Simulation summary

* ZnAl<sub>2</sub>Te<sub>4</sub> (zinc aluminum telluride), 2D sheet: MS2 density of states within about 0.2 eV of the Fermi level 0.201 states/eV per atom
* wurtzite GaN in P63mc: PBEsol (remark: without LO-TO splitting) top optical phonon 680 cm-1; vs lab value: highest zone-centre phonon = 692 cm⁻¹ (300 K, inelastic x-ray scattering)
* SnC<sub>3</sub>O<sub>8</sub> in P3m1: PBE volume 17.9 Å³/atom
* GeSi<sub>3</sub> in R3m, -0.75% (0001) biaxial strain: PBEsol lattice constant a 3.851 Å, lattice constant c 19.06 Å, density 3.193 g/cm³, mean distance to the nearest neighbour 2.356 Å, shortest distance from Si to its first shell of neighbours 2.349 Å, longest distance from Si to its first shell of neighbours 2.399 Å
* BiSbTe<sub>3</sub>, 2D sheet, under an in-plane biaxial strain of +0.75%: PBEsol ionization energy 5.21 eV
* Y2Re4SiGeC2 in Amm2, +2.4% biaxial strain in the (001) plane: PBE volume 16.4 Å³/atom
* InSbTe<sub>3</sub>, 2D sheet: HSE06@PBE calculated smallest direct gap 1.388 eV
* AgTaP<sub>2</sub> in R-3m, under 2.5 GPa: PBE density of states within about 0.2 eV of the Fermi level 0.346 states/eV per atom, mean Fermi velocity 3.862 10⁵ m/s
* MgSnAs2 in P3m1: r2SCAN lattice constant a 4.279 Å, lattice constant c 6.994 Å, density 4.384 g/cm³, mean distance to the nearest neighbour 2.582 Å
* SbBN<sub>2</sub> in P-3m1: HSE06 calculated smallest direct gap 2.965 eV
* SnSSe, 2D sheet, under an in-plane biaxial strain of +1.2%: SCAN energy relative to the unstrained cell 3.289 meV/atom, mean in-plane stress, positive in tension 1.102 N/m
* K<sub>3</sub>MoF<sub>6</sub> (potassium hexafluoromolybdate(III)) in Fm-3m, under 15 GPa: vdW-DF-cx largest spin moment on one atom 2.401 μB
* ZnV2O6 in C2, +2.4% biaxial strain in the (001) plane: PBE (remark: doubtful: this method may have relaxed the cell to another structure than the given one) volume 14.8 Å³/atom
* Pd<sub>4</sub>PtGe in P-6m2: MACE-MPA-0 (machine-learned potential) elastic constant C11 208.6 GPa, elastic constant C12 215.9 GPa, elastic constant C13 109.4 GPa, elastic constant C33 286.7 GPa, elastic constant C44 15.52 GPa
* CoCuC<sub>2</sub> in Amm2: MACE-MPA-0 (machine-learned potential) volume 8.2 Å³/atom
* Hg<sub>2</sub>SeTe in R3m: PET-OMAD-S (machine-learned potential) volume 31.7 Å³/atom
* SnGeO<sub>4</sub> in Pmn2<sub>1</sub>, -2.4% (001) biaxial strain: HSE06@PBE calculated smallest direct gap 2.695 eV
* GeSiO<sub>4</sub> in Ima2: MACE-MPA-0 (machine-learned potential) volume 21.0 Å³/atom
* Hf2TiSnS8, sheet, +0.5% uniaxial strain in its plane, at right angles to a shortest lattice vector: PBEsol transverse strain in the plane -0.091 %
* TiGeN<sub>2</sub>O in Cm: r2SCAN lattice constant a 5.441 Å, lattice constant b 9.919 Å, lattice constant c 5.325 Å, density 3.848 g/cm³, mean distance to the nearest neighbour 1.802 Å, β of the conventional cell 98.82 °
* InB2N3, sheet, +0.75% uniaxial strain in its plane, at right angles to a shortest lattice vector: PET-OMAD-S (machine-learned potential) energy relative to the unstrained cell 1.118 meV/atom, uniaxial stress, positive in tension 1.330 N/m
* siderite (ferrous carbonate): PBE (remark: not the ground state) volume 9.9 Å³/atom; vs lab value: volume = 9.77 Å³/atom (diffraction)
* PtHgIn in P3m1, -1.2% biaxial strain in the (0001) plane: CHGNet 0.3.0 (machine-learned potential) energy relative to the unstrained cell 0.779 meV/atom, mean in-plane stress, positive in tension -0.442 GPa
* V<sub>2</sub>SiN<sub>2</sub>S<sub>2</sub> in P-6m2, -2.4% (0001) biaxial strain, out-of-plane dimension fixed: PBEsol energy relative to the unstrained cell 24.24 meV/atom, mean in-plane stress, positive in tension -15.04 GPa